vacancy-ordered double perovskite ZrRb2Cl6 was studied in DFT (PBEsol), where its volume equals 28.8 Å³ per atom. Experiment gives it a volume of 29.29 Å³/atom (diffraction).
A substitutional S impurity at the O site (S_O) in InCu6O8 [I4/mmm, tetragonal] (1 in 16) was studied in HSE06 hybrid DFT, where its substitution energy equals 1.99 eV.
A substitutional Zr impurity at the Ti site (Zr_Ti) in PtTiSi [Pnma, orthorhombic] (1 in 8) was studied in PET-MAD-S 1.6 (machine-learned potential), where its substitution energy equals -0.38 eV.
A neutral Sc monovacancy (V_Sc) (site 3 of 4) in TiHfSc4O10 [Cm, monoclinic] (48-atom cell, from the pure elements) was studied in r2SCAN meta-GGA, where its defect formation energy equals 15.00 eV.
Cs2LiAgBrCl3 [Pmm2] was studied in HSE06 hybrid DFT, where its density equals 3.643 g/cm³, its mean distance to the nearest neighbour equals 2.758 Å, its lattice constant a equals 5.014 Å, its lattice constant b equals 5.200 Å, its lattice constant c equals 9.911 Å and its mean distance from Br to its nearest neighbour equals 2.684 Å.
Within DFT (PBEsol), α-AuTi is found to have a density of states within about 0.4 eV of the Fermi level of 0.590 states/eV per atom.
Within DFT (PBEsol), FeRh2Al3 [P4/mmm] is found to have a density of states within about 0.4 eV of the Fermi level of 0.555 states/eV per atom.
VTi7Si8 [Pmmm, orthorhombic] was studied in DFT (PBEsol), where its density of states within about 0.4 eV of the Fermi level equals 0.625 states/eV per atom.